trigonal Mg2CdZnO4 (P3m1); PBE; a-axis length: 3.368 Å; c: 10.90 Å; mass per unit volume: 4.506 g/cm3; ⟨dNN⟩: 2.015 Å; minimum atomic pair distance r_min: 1.980 Å
trigonal HfTe2 (P-3m1); PBE+D3(BJ); a-axis length: 3.882 Å; c: 6.572 Å [experiment: a = 3.951, c = 6.658 Å]
TaW2N3 (Amm2), C substituting for N (next to 6 W), under -1.5% of biaxial strain in the (100) plane ({0001} on the underlying hexagonal axes), 6.67% C; PBEsol; a-axis length: 2.893 Å; b-axis length: 2.830 Å; c: 14.71 Å; average distance from the dopant site to its 6 nearest neighbors: 2.163 Å; atomic volume change ΔΩ/Ω0: -0.229 %
FeCoSi4 (R-3m); PBE; a-axis length: 3.800 Å; c: 18.59 Å
ZB InAs; PBE; a-axis length: 6.173 Å [experiment: a = 6.06 Å (300 K)]
monoclinic Ru3IrO8 (P2/m), N atom occupying an O lattice site (site 4 of 4), 3.12% N; LDA; a-axis length: 4.441 Å; b-axis length: 3.076 Å; c: 8.884 Å; average distance from the dopant site to its 3 nearest neighbors: 1.886 Å; atomic volume change ΔΩ/Ω0: 0.140 %
cubic LiPt7 (Fm-3m), Cu atom occupying a Pt lattice site (next to 2 Li and 10 Pt), 1 in 28; PBEsol; a-axis length: 7.732 Å; average distance from the dopant site to its 12 nearest neighbors: 2.712 Å; atomic volume change ΔΩ/Ω0: -0.576 %
TlIn (R-3m), Zn substituting for Tl, 1 in 16; PBE; a-axis length: 3.433 Å; c: 17.09 Å; average distance from the dopant site to its 12 nearest neighbors: 3.376 Å; atomic volume change ΔΩ/Ω0: -1.641 %